Calculated properties

compound	space group	case	method	remark	result	experiment
triclinic CsSnS3(1 1 0)	P-1	14.4 Å film	PBEsol	-	electron affinity 3.4 eV	-
MnFeGe	Pmmn	Al substituting for Fe, 1 in 8	PBEsol+DMFT	-	largest lasting moment of a d shell in the paramagnet 3.088 μB; largest instantaneous moment of a d shell 3.340 μB	-
orthorhombic CsB3H8	Cmcm	-	LDA	-	computed widest gap near the Fermi level 5.691 eV; computed gap between filled and empty levels 5.691 eV	-
beta-Mn3Al9Si	-	Ag replacing Mn, 1 in 6	r²SCAN	doubtful: the moment doesn't fit the electron count, so bands are partly filled on this k-mesh	net spin moment of the cell 8.664 μB; largest spin moment on one atom 2.126 μB	-
HfZr3Se6Te2	P3m1	neutral Se vacancy (site 2 of 6), 36-atom cell, from the pure elements	optB88-vdW	doubtful: it includes the strain energy of another functional's geometry	defect formation energy 3.9 eV	-
Heusler-type Mn3Si	-	-	r²SCAN	-	volume 11 Å³ per atom	volume 11.71 Å³/atom (diffraction)
LaScP2	-	film with its surfaces parallel to the (11-20) planes, about 12 Å thick (on the ordered crystal's own axes), with Y for the outermost La	r²SCAN	-	density of states within about 0.2 eV of the Fermi level 0.225 states/eV per atom	-
tetragonal ZrVAg	P4/nmm	-	r²SCAN	-	density of states within about 0.2 eV of the Fermi level 0.839 states/eV per atom	-
monoclinic Al4S4TeSe	Cm	-	rev-vdW-DF2	-	mean electron mass 0.60 electron masses	-
cubic RhInBi	F-43m	Fe replacing Rh, 1 in 8	r²SCAN	-	substitution energy 1.6 eV	-
tetragonal Zr2Ti2GeSi	P4mm	neutral Si antisite on the Ge site, 24-atom cell	r²SCAN	-	density of states within about 0.4 eV of the Fermi level 0.781 states/eV per atom	-
Heusler MnCo2Si	Fm-3m	Pd replacing Co, 1 in 16	r²SCAN	-	lattice constant a 5.623 Å; mean distance from the doped site to its 8 nearest neighbours 2.514 Å; change in volume per atom 2.135 %	-